Within SevenNet-0 (machine-learned potential), monoclinic ordered CuIn<sub>0.75</sub>Al<sub>0.25</sub>O<sub>2</sub> [P2/m] is found to have a K<sub>0</sub> of 132 GPa.

A C dopant on a N site in H<sub>4</sub>NF phase I (substituted fraction x = 1/6) was studied in WC, where its net spin magnetic moment per cell equals 1 μB and its maximum local spin moment equals 0.489 μB.

A 2D form of 3R-molybdenum diselenide [R3m] (number of layers: 1) was studied in optB86b-vdW, where its VBM depth below vacuum equals 5.48 eV.

Within PBEsol, the neutral Te vacancy (next to 3 Mo) in trigonal ordered W<sub>0.5</sub>Mo<sub>0.5</sub>SeTe [P3m1] (24-atom supercell) (remark: doubtful) is found to have a net spin magnetic moment per cell of 0.109 μB and a maximum local spin moment of 0.037 μB.

In the lab, bulk MgGeO3 (Pbca) shows an optical gap of 5.68 eV (polycrystal, 295 K, diffuse reflectance). A (001) slab of clinopyroxene magnesium metagermanate (d<sub>slab</sub> = 7.6 Å) was studied in PBE, where its computed electronic band gap equals 1.87 eV.

A (11-20) slab of rhombohedral copper chromium disulfide [R3m] (d<sub>slab</sub> = 5.2 Å) was studied in SCAN (remark: doubtful: it includes the strain energy of another functional's geometry), where its surface energy σ equals 0.87 J/m2.

Within PBEsol, a (110) slab of orthorhombic intermetallic CuInAl [Fmmm] (d<sub>slab</sub> = 6.6 Å) is found to have an E<sub>vac</sub> − E<sub>F</sub> of 4.26 eV.

Experimentally, bulk SrSiN2 (P21/c) has a band gap of 4.2 eV (powder, diffuse reflectance). Within PBE, a (010) slab of monoclinic SrSiN<sub>2</sub> [P2<sub>1</sub>/c] (d<sub>slab</sub> = 3.6 Å) is found to have a computed electronic band gap of 1.49 eV.

W4Mo [C2/m] was studied in PBEsol, where its V/N equals 15.6 Å³/atom.

In experiments on ZnO (P63mc), the ionisation energy is 8 eV (approximate). A (100) slab of BCT-zinc(II) oxide (d<sub>slab</sub> = 11.0 Å) was studied in PBE, where its VBM depth below vacuum equals 5.64 eV.

Within PBEsol, a B dopant on a N site (next to 3 Mo and 3 W) in hexagonal ordered W<sub>0.25</sub>Mo<sub>0.75</sub>N [P-6m2] (substituted fraction x = 1/16) is found to have a substitution energy of 0.24 eV.

A (100) slab of wurtzite-derived zinc silicon nitride (d<sub>slab</sub> = 13.1 Å) was studied in PBE, where its electron affinity equals 3.42 eV.

Within PBEsol, the neutral Ta vacancy in orthorhombic tantalum titanium silicide TaTi<sub>3</sub>Si<sub>4</sub> [Pmmm] (32-atom supercell) is found to have a mean radial shift ⟨Δr⟩ of the defect's first neighbours (negative if inward) of -0.065 Å and a maximum host-atom displacement of 0.105 Å.

Sb substituting for Te (site 5 of 5) in Cd4ZnTe5 [Cm] (1 in 15) was studied in MACE-MPA-0 (machine-learned potential), where its substitution energy equals 1.14 eV.

Within PBE, Zn substituting for Ga (site 2 of 2) in Ga2AlP3 [P3m1] (1 in 8) (remark: doubtful) is found to have a substitution energy of 0.97 eV.

A (10-10) slab of wurtzite magnesium selenide [P6<sub>3</sub>mc] (d<sub>slab</sub> = 11.0 Å) was studied in LDA, where its VBM depth below vacuum equals 6.47 eV.

Within MACE-MPA-0 (machine-learned potential), rhombohedral hafnium zirconium sulfide HfZr<sub>2</sub>S<sub>3</sub> [R32] is found to have a polycrystalline shear modulus in the Voigt-Reuss-Hill approximation of 95.67 GPa, an E<sub>Hill</sub> of 243.4 GPa, a highest Γ-point phonon frequency of the simulation cell of 289.8 cm-1 and an energy relative to the composition-weighted average of HfS and ZrS in their P-6m2 forms of -2.057 meV per atom.

A neutral Se-on-Te antisite (site 5 of 6) in trigonal ordered W<sub>0.25</sub>Mo<sub>0.75</sub>Se<sub>0.5</sub>Te<sub>1.5</sub> [P3m1] (vs. pure elements, 36 atoms/cell) was studied in rev-vdW-DF2 (remark: doubtful: it includes the strain energy of another functional's geometry), where its E<sub>f</sub> equals -0.71 eV.

wilkmanite (trinickel tetraselenide) was studied in PBEsol, where its near-Fermi-level density of states (DOS, window half-width ≈ 0.2 eV) equals 0.543 states/eV per atom.

Within MACE-MPA-0 (machine-learned potential), a (010) slab of orthorhombic sodium telluride [Pnma] (d<sub>slab</sub> = 9.6 Å) is found to have a surface energy σ of 0.32 J/m2.

Within PBE, a Pb dopant on a Re site in tetragonal titanium rhenium boride Ti<sub>2</sub>ReB<sub>2</sub> [P4/mbm] (substituted fraction x = 1/6) (remark: doubtful: it includes the strain energy of another functional's geometry) is found to have a substitution energy of 3.12 eV.

Within PBEsol, a 2D form of ordered MoTe<sub>1.5</sub>Se<sub>0.5</sub> (remark: doubtful) is found to have an E<sub>vac</sub> − E<sub>F</sub> of 4.42 eV.

A (010) slab of orthorhombic intermetallic Fe<sub>3</sub>CoPtNi [Amm2] (d<sub>slab</sub> = 5.6 Å) was studied in EAM (force field), where its surface energy σ equals 2.15 J/m2.

cubic boron antimonide [F-43m] was studied in r2SCAN+D3(BJ), where its computed electronic band gap equals 0.85 eV.

Within PBEsol, orthorhombic ordered In<sub>0.75</sub>Ga<sub>0.25</sub>P<sub>0.5</sub>Sb<sub>0.5</sub> [Fmm2] (remark: doubtful) is found to have a polycrystalline shear modulus in the Voigt-Reuss-Hill approximation of 26.88 GPa, an E<sub>Hill</sub> of 69.33 GPa, a Poisson's ratio (Hill) of 0.290, a H<sub>V</sub> (empirical estimate) of 4.058 GPa, a speed of sound (longitudinal, polycrystalline) of 4.144 km s⁻¹ and an isotropic aggregate V<sub>S</sub> of 2.255 km s⁻¹.

Within PBE+D3(BJ), monoclinic indium aluminum gallium selenide In<sub>3</sub>AlGa<sub>2</sub>Se<sub>6</sub> [Cm] is found to have a K<sub>0</sub> of 30 GPa.

Within r2SCAN+rVV10, monoclinic indium gallium aluminum arsenide In<sub>2</sub>GaAl<sub>3</sub>As<sub>6</sub> [C2/m] is found to have a near-Fermi-level density of states (DOS, window half-width ≈ 0.4 eV) of 0.319 states/eV per atom.

Within r2SCAN+D3(BJ), a neutral Bi vacancy (site 2 of 2) in Bi2Sb2SeTe5 [Cm] (30-atom cell, from the pure elements) is found to have an E<sub>f</sub> of 2.39 eV.

Within RPBE+D3, Si2Se3S [Cm] is found to have a hole effective mass (harmonic mean over directions) of 1.372 m₀.

A neutral Ir vacancy (site 3 of 3) in IrPtSi2 [Cm] (32-atom cell, from the pure elements) was studied in PET-MAD-S 1.6 (machine-learned potential), where its E<sub>f</sub> equals 2.54 eV.

Within PBE+D3, a 2D form of Ga<sub>6</sub>Te<sub>5</sub>S (remark: doubtful) is found to have a VBM depth below vacuum of 5.48 eV.

Within r²SCAN, triclinic SnGe<sub>2</sub>S<sub>4</sub>O<sub>2</sub> [P1] is found to have an average nearest-neighbor distance around S (CN = 2) of 2.289 Å.